Calculated properties

an optimally tuned hybrid with spin-orbit coupling run on CsInCl3 (I4/m), on the r2SCAN+rVV10 structure finished: calculated band gap = 3.7 eV; vs measured: optical gap 3.0 eV (charge-ordered distorted double perovskite, 300 K, optical absorbance)
DFT (PBE) run on InF3 (R-3c) finished: lattice constant a = 5.589 Å, lattice constant c = 14.569 Å; vs measured: a = 5.419, c = 14.43 Å (VF3 type)
HSE06 hybrid DFT run on orthorhombic gadolinium orthoferrite (Pnma) (remark: the highest polar mode's) finished: TO phonon at Γ = 544 cm⁻¹
G0W0@PBE run on cristobalite-like boron phosphate, using the r²SCAN-relaxed structure finished: calculated least direct gap = 11.18 eV
vdW-DF-cx run on monoclinic niobium triselenide (P2₁/m) finished: lattice constant a = 9.986 Å, lattice constant b = 3.463 Å, lattice constant c = 15.461 Å, cell angle β = 108.15 degrees
BEEF-vdW run on tetragonal tantalum germanide (Ta₅Ge₃) (I4/mcm) finished: energy of formation = -0.3 eV/atom
PBE0 run on rocksalt barium sulfide finished: calculated least direct gap = 3.96 eV; vs measured: smallest direct gap 3.94 eV (NaCl structure, 2 K, at X)
DFT (PBE) run on rocksalt strontium oxide finished: isotropic shear modulus = 55.3 GPa, isotropic Young's modulus = 136 GPa, isotropic Poisson's ratio = 0.232, elastic constant C11 = 160 GPa, elastic constant C12 = 46.9 GPa, elastic constant C13 = 46.9 GPa; vs measured: shear modulus 59 GPa (rocksalt), Young's modulus 143 GPa (cubic, polycrystal, 293 K), Poisson's ratio 0.21 (cubic, 293 K, polycrystal average from single-crystal data), C11 160.1 GPa (cubic, single crystal, 300 K), C12 43.5 GPa (rock salt, single crystal)